First-principles data

1. orthorhombic Cu2SiS2Te in Imm2, orthorhombic: PBEsol (remark: without LO-TO splitting) top optical phonon 509 cm-1
2. monoclinic ordered GeS0.2Se0.8 in C2/m, monoclinic: PBEsol (remark: without LO-TO splitting) top optical phonon 191 cm-1
3. tetragonal HfPt2Au in I4/mmm, tetragonal, -0.5% biaxial strain in the (001) plane: PBEsol (remark: without LO-TO splitting) top optical phonon 152 cm-1
4. orthorhombic Cs2Li4PSb in Pmm2, orthorhombic: PBEsol (remark: without LO-TO splitting) top optical phonon 451 cm-1
5. rhombohedral In3Al2P2Sb3 in R3m, rhombohedral, -1.5% uniaxial strain along [1-100]: r2SCAN (remark: without LO-TO splitting) top optical phonon 415 cm-1
6. orthorhombic Mg2Pd2Al in Immm, orthorhombic, +1.5% uniaxial strain along [001]: r2SCAN (remark: without LO-TO splitting) top optical phonon 374 cm-1
7. delafossite CuAlO2 in R-3m, +1% biaxial strain in the (10-10) plane: r2SCAN (remark: without LO-TO splitting) top optical phonon 751 cm-1; vs lab value: unstrained CuAlO2 (delafossite 3R, R-3m): highest zone-centre phonon = 773 cm⁻¹ (powder, 300 K, Raman spectroscopy)
8. Co2HfSi2 in I4/mmm, +1% biaxial strain in the (110) plane: PBEsol (remark: without LO-TO splitting) top optical phonon 516 cm-1
9. tetragonal YCo2P2 in I4/mmm, tetragonal, -0.8% biaxial strain in the (100) plane: PBEsol (remark: without LO-TO splitting) top optical phonon 412 cm-1
10. tetragonal Zr2Bi in I4/mmm, tetragonal, on the lattice of Ti2Bi: r2SCAN (remark: without LO-TO splitting) top optical phonon 263 cm-1
11. rhombohedral ZrSn3S7Se in R3m, rhombohedral: r2SCAN (remark: without LO-TO splitting) top optical phonon 330 cm-1
12. ScNb2B6 in P6/mmm: PBEsol (remark: without LO-TO splitting) top optical phonon 835 cm-1
13. trigonal Hf2Ti2C in P-3m1, trigonal: r2SCAN (remark: without LO-TO splitting) top optical phonon 578 cm-1
14. trigonal Li2ZrF6: PBEsol (remark: without LO-TO splitting) top optical phonon 574 cm-1
15. trigonal ScGeTe3 in P-31m, trigonal, on the lattice of ScSiTe3: PET-OMat-S+D3(BJ) (machine-learned potential) (remark: without LO-TO splitting) top optical phonon 292 cm-1
16. tetragonal ZrNbRe2 in P4/mmm, tetragonal: HSEsol (remark: without LO-TO splitting) top optical phonon 299 cm-1
17. cubic TaIrSi in F-43m, cubic, -0.75% biaxial strain in the (001) plane: r2SCAN (remark: without LO-TO splitting) top optical phonon 295 cm-1
18. orthorhombic Cd3SnSe2Te2 in Fmm2, orthorhombic: PBEsol (remark: without LO-TO splitting) top optical phonon 144 cm-1
19. trigonal TiSTe in P-3m1, trigonal, -4.5% biaxial strain in the (0001) plane: rVV10 (remark: without LO-TO splitting) top optical phonon 379 cm-1
20. tetragonal Li2AuCu3 in P4/mmm, tetragonal, on the lattice of Pd2AuCu3: HSE06 (remark: without LO-TO splitting) top optical phonon 371 cm-1
21. rhombohedral CdAlAsS in R3m, rhombohedral: r2SCAN (remark: without LO-TO splitting) top optical phonon 415 cm-1
22. trigonal MgAl2Ge2 in P-3m1, trigonal: PBEsol (remark: without LO-TO splitting) top optical phonon 310 cm-1
23. hexagonal SrCdSi in P63/mmc, hexagonal, on the lattice of SrZnSi: BEEF-vdW (remark: without LO-TO splitting) top optical phonon 338 cm-1
24. Ta2VC3 in P-3m1: HSE06 (remark: without LO-TO splitting) top optical phonon 690 cm-1